Simulation summary

Calculations on HgSn4PbSe6 (No. 10) ((010) in-plane biaxial strain of +1%) with MACE-MPA-0 (machine-learned potential) yield an energy relative to the unstrained cell of 1.022 meV/atom and a mean in-plane stress, positive in tension of 0.595 GPa.
Calculations on Pd5Mn (No. 38) with DFT (r2SCAN) yield a density of states within about 0.2 eV of the Fermi level of 0.890 states/eV per atom, a spin polarisation near the Fermi level of -34.58 % and a largest spin moment on one atom of 4.105 μB.
With DFT (PBEsol), we obtain for HCdOF (No. 31) a volume of 11 Å³/atom.
Calculations on BaWPO6 (P312) with DFT (r2SCAN) yield a density of 5.999 g/cm³, a mean distance to the nearest neighbour of 1.863 Å, a lattice constant a of 5.026 Å, a lattice constant c of 5.670 Å and a mean distance from the W site to its 6 nearest neighbours of 1.966 Å.
With SevenNet-0 (machine-learned potential), we obtain for AgCd2RhMg4 (No. 166) a shear modulus (Hill average) of 8.04 GPa, a Young's modulus (Hill average) of 23.13 GPa, an elastic constant C11 of 88.27 GPa, an elastic constant C12 of 53.45 GPa, an elastic constant C13 of 46.50 GPa and an elastic constant C33 of 91.49 GPa.
Calculations on Ru7ScZr (No. 8) with DFT (r2SCAN) yield a density of states within about 0.2 eV of the Fermi level of 0.981 states/eV per atom.
With hybrid DFT (HSE06), we obtain for magnesium scandium selenide (MgSc2Se4) (No. 111) a calculated smallest direct gap of 3.261 eV. Experimentally, MgSc2Se4 (Fd-3m) has a band gap of 2.3 eV (powder, optical absorption).
With DFT (PBEsol), we obtain for LaRu2AsP (I4mm) a bulk modulus of 115 GPa.
With r2SCAN-L, we obtain for Pt4Ag3 (R3) a calculated band gap of 0.0 eV.
With DFT (r2SCAN), we obtain for SnMg2SiN4 (No. 82) ((001) in-plane biaxial strain of -3%) a lowest optical phonon at the zone centre (negative if imaginary) of 225.5 cm⁻¹, a mean electronic relative permittivity of 4.783, a long-wavelength refractive index (mean over directions) of 2.187 and a birefringence (extraordinary less ordinary index) of 0.088.
With TM, we obtain for HfScNO2 (No. 24) a calculated band gap of 2.3 eV.
With PET-OMat-S (machine-learned potential), we obtain for ZnYKCl6 (No. 149) a formation energy of -2.0 eV/atom.
With PET-OMAD-S+D3(BJ) (machine-learned potential), we obtain for Sb2S7 (P-1) a volume of 23 Å³/atom.
With DFT (r2SCAN), we obtain for GaPdZrLi (No. 215) (fixed LiZrPdAl cell) a density of states within about 0.4 eV of the Fermi level of 0.264 states/eV per atom.
With TPSS, we obtain for calcium scandate (CaSc2O4) (No. 227) (remark: doubtful: it includes the strain energy of another functional's geometry) a formation energy of -3.5 eV/atom.
With mBEEF, we obtain for Sn2Cu5Ag (No. 25) (remark: doubtful: it includes the strain energy of another functional's geometry) a formation energy of 0.0 eV/atom.
With DFT (PBEsol), we obtain for RhNiAl3 (No. 156) a volume of 14 Å³/atom.
Calculations on GaB3P2Sb2 (No. 38) with DFT (r2SCAN) yield a volume of 17 Å³/atom.
Calculations on InLi2AgF6 (No. 146) with SevenNet-0 (machine-learned potential) (remark: without LO-TO splitting) yield a highest zone-center phonon frequency of 437 cm-1.
With HSEsol, we obtain for Pt2SnTiS8 (No. 12) a calculated band gap of 1.1 eV.
Calculations on AgCu2Sn3S8 (No. 166) with PET-OMat-S (machine-learned potential) yield a lowest optical phonon at the zone centre (negative if imaginary) of 51.63 cm⁻¹.
Calculations on FeRuAg2O8 (I-4) with N12 yield a net magnetic moment of 0.1 μB/atom.
With hybrid DFT (HSE06), we obtain for magnesium germanium phosphide (MgGeP2) (No. 115) a calculated band gap of 1.1 eV. Experiment gives MgGeP2 (sphalerite, F-43m) a band gap of 2.0 eV.
Calculations on Hf3ZrSe8 (Pmmm) with hybrid DFT (HSE06) yield a calculated band gap of 0.0 eV.
With hybrid DFT (HSE06), we obtain for Fe9Al2Pt (P-3m1) a density of states within about 0.4 eV of the Fermi level of 0.455 states/eV per atom, a spin polarisation near the Fermi level of -45.60 % and a largest spin moment on one atom of 3.163 μB.
With DFT (PBEsol), we obtain for BaLa2O4 (Cmcm) (+1.5% uniaxial strain along [100]) an energy relative to the unstrained cell of 1.842 meV/atom and a uniaxial stress, positive in tension of 2.341 GPa.
With PBEsol+D3, we obtain for ZnCd2Mg3Te6 (No. 115) (uniaxially strained by +1.5% along [001]) a calculated band gap of 1.5 eV.
With hybrid DFT (HSE06), we obtain for tellurium dioxide (TeO2) (No. 43) a calculated smallest direct gap of 5.061 eV. In the lab, TeO2 (alpha-TeO2 (paratellurite), P41212) shows a smallest direct gap of 3.79 eV (powder, diffuse reflectance spectroscopy).
Calculations on ZrAg2Ca2Se4S (No. 8) (fixed Sr2Ag2ZrSe4S cell) with hybrid DFT (HSE06) yield a mean distance to the nearest neighbour of 2.733 Å and a mean distance from the Ca site to its 7 nearest neighbours of 3.149 Å.
Calculations on In3ZnAsSe4 (No. 1) (P1 configuration, 44% heteroatomic pairs) with LAK (remark: doubtful: it includes the strain energy of another functional's geometry) yield a formation energy of -0.7 eV/atom.
With hybrid DFT (HSE06), we obtain for Cu2BeSiTeSe3 (No. 1) (remark: doubtful: it includes the strain energy of another functional's geometry) a formation energy of -0.5 eV/atom.
Calculations on Sc2TiNbGe2 (P-4m2) (-3% biaxial strain in the (001) plane) with DFT (PBEsol) yield a calculated band gap of 0.0 eV.